zinc selenide (ZnSe) in P63mc was studied in PBEsol (remark: without LO-TO splitting), where its highest phonon wavenumber at q = 0 (without LO–TO splitting) equals 245 cm⁻¹. As measured, ZnSe (zinc blende, F-43m) has a highest zone-centre phonon of 205 cm⁻¹ (powder, 300 K, Raman scattering).

Within PBEsol, Al2CTe in I-42d (remark: doubtful) is found to have a static dielectric constant of 14.4.

Within WC, SrLiCu2 in R-3m is found to have an average vF of 5.886 10⁵ m/s.

Within r2SCAN, Pb3SnSeTe3 in P4/mmm (+3% biaxial strain in the (001) plane) is found to have a computed Eg of 0.23 eV.

Si2CGe in Pmm2 (-2.25% [010] uniaxial strain, lateral dimensions fixed) was studied in r2SCAN, where its electronic density of states near the Fermi level (within about 0.2 eV) equals 0.053 states/eV per atom, its E(ε) − E(0) equals 5.861 meV per atom and its uniaxial stress (tension positive) equals -5.526 GPa.

Within r2SCAN+SOC, YSc3Ga2N6 in P2/m (at the lattice parameters of YSc3In2N6) is found to have a computed lowest direct band-gap energy E_dir of 0.812 eV.

Pb3SnS4 in Amm2 ((001) plane strained biaxially by -0.8%) was studied in DD-RSH-CAM, where its computed Eg equals 1.08 eV.

Li2GaAlSe4 in I-42m was studied in rMS-RPBEl, where its electron band mass equals 0.24 m_e.

Ga3NSb2 in I-4m2 was studied in LDA (remark: without LO-TO splitting), where its highest phonon wavenumber at q = 0 (without LO–TO splitting) equals 366 cm⁻¹.

Within PET-OMat-S (machine-learned potential), RuNiAgAl2 in I4mm ((001) plane strained biaxially by +0.75%) is found to have an E(ε) − E(0) of 1.059 meV per atom and a mean in-plane stress σ∥ (positive = tensile) of 1.593 GPa.

Ba3La4Se9 in R3 was studied in PBEsol, where its V/N equals 34.8 Å³ per atom.

BaSiF in R-3m was studied in SevenNet-l3i5 (machine-learned potential), where its shear modulus (VRH average) equals 13.16 GPa, its modulus of elasticity (Hill average) equals 35.69 GPa, its ν_VRH equals 0.355, its polycrystalline longitudinal elastic wave velocity vl equals 3.685 km/s, its S-wave velocity of the polycrystalline material equals 1.745 km/s and its θD^el equals 203.7 K.